Computed values

Formula & Symmetry & Case & Method & Result & experiment \\
\hline
ordered In$_{0.75}$Al$_{0.25}$P & P$\bar{4}$m2 & - & GGA-PBEsol & lattice constant a 4.084 Å; lattice constant c 11.53 Å; density 4.277 g/cm³; mean distance to the nearest neighbour 2.482 Å & - \\
Cs2GeF6 & Fm-3m & - & r²SCAN & lattice constant a 8.958 Å; density 4.180 g/cm³; mean distance to the nearest neighbour 2.121 Å & a = 9.01 Å (K2PtCl6 type (J1_1)), density = 4.1 g/cm³ (298 K) \\
α-quartz silica & P3$_1$21 & -0.5% biaxial strain in the (0001) plane & GGA-PBEsol & lattice constant a 4.934 Å; lattice constant c 5.459 Å; density 2.601 g/cm³; mean distance to the nearest neighbour 1.621 Å; shortest distance from O to its first shell of neighbours 1.621 Å; longest distance from O to its first shell of neighbours 1.625 Å & unstrained SiO2 (quartz, P3121): density = 2651 kg/m³ (single crystal, trigonal 32); unstrained SiO2 (α-quartz, P3121): a = 4.91, c = 5.371 Å (natural mineral, XRD Rietveld) \\
rutile germanium dioxide & - & at 3 GPa & GGA-PBEsol & lattice constant a 4.406 Å; lattice constant c 2.880 Å; density 6.215 g/cm³; mean distance to the nearest neighbour 1.881 Å; shortest distance from Ge to its first shell of neighbours 1.881 Å; longest distance from Ge to its first shell of neighbours 1.906 Å & GeO2 (P42/mnm) at ambient pressure: a = 4.396 Å (298 K, X-ray powder diffraction); GeO2 (rutile, P42/mnm) at ambient pressure: density = 6.2777 g/cm³ (298 K, X-ray density) \\
GaBP$_2$ & P3m1 & +3% biaxial strain in the (0001) plane & GGA-PBEsol & lattice constant a 3.591 Å; lattice constant c 5.862 Å; density 3.613 g/cm³; mean distance to the nearest neighbour 2.098 Å; shortest distance from P to its first shell of neighbours 1.977 Å; longest distance from P to its first shell of neighbours 2.341 Å & - \\
AlB2N2P & I-4m2 & - & GGA-PBEsol & lattice constant a 2.969 Å; lattice constant c 12.66 Å; density 3.200 g/cm³; mean distance to the nearest neighbour 1.766 Å; shortest distance from Al to its first shell of neighbours 1.866 Å; longest distance from Al to its first shell of neighbours 1.866 Å & - \\
KZnAs & P63/mmc & +1.5% uniaxial strain along [0001] & GGA-PBEsol & lattice constant a 4.193 Å; lattice constant c 10.32 Å; density 3.794 g/cm³; mean distance to the nearest neighbour 2.793 Å; shortest distance from As to its first shell of neighbours 2.421 Å; longest distance from As to its first shell of neighbours 2.421 Å & unstrained KZnAs (P63/mmc): a = 4.23, c = 10.234 Å (diffraction) \\
SrMg2N2 & P-3m1 & +1.6% biaxial strain in the (0001) plane & GGA-PBEsol & lattice constant a 3.663 Å; lattice constant c 6.262 Å; density 3.749 g/cm³; mean distance to the nearest neighbour 2.299 Å; shortest distance from Mg to its first shell of neighbours 2.189 Å; longest distance from Mg to its first shell of neighbours 2.216 Å & unstrained SrMg2N2 (P-3m1): a = 3.622, c = 6.359 Å \\
CaCN2 & R-3m & at 20 GPa & r²SCAN & lattice constant a 3.361 Å; lattice constant c 14.73 Å; density 2.768 g/cm³; mean distance to the nearest neighbour 1.486 Å; shortest distance from N to its first shell of neighbours 1.214 Å; longest distance from N to its first shell of neighbours 1.214 Å & CaCN2 (R-3m) at ambient pressure: a = 3.701, c = 14.714 Å (diffraction); CaCN2 (trigonal, R-3m) at ambient pressure: density = 2.29 g/cm³ (293 K) \\
antifluorite magnesium stannide & - & - & GGA-PBEsol & lattice constant a 6.741 Å; density 3.627 g/cm³; mean distance to the nearest neighbour 2.919 Å; mean distance from Sn to its 8 nearest neighbours 2.919 Å & a = 6.777 Å (fluorite type (C1)), density = 3.53 g/cm³ (298 K) \\
RhO$_2$ (rhodium dioxide) & P4$_2$/mnm & - & GGA-PBEsol & lattice constant a 4.466 Å; lattice constant c 3.079 Å; density 7.295 g/cm³; mean distance to the nearest neighbour 1.939 Å; shortest distance from Rh to its first shell of neighbours 1.939 Å; longest distance from Rh to its first shell of neighbours 1.964 Å & a = 4.486, c = 3.088 Å (powder), density = 7.2 g/cm³ (tetragonal, 298 K) \\
TiSiC$_2$ & P$\bar{4}$m2 & -0.8% biaxial strain in the (110) plane & GGA-PBEsol & lattice constant a 3.182 Å; lattice constant c 4.570 Å; density 3.588 g/cm³; mean distance to the nearest neighbour 1.933 Å; shortest distance from C to its first shell of neighbours 1.906 Å; longest distance from C to its first shell of neighbours 2.014 Å & - \\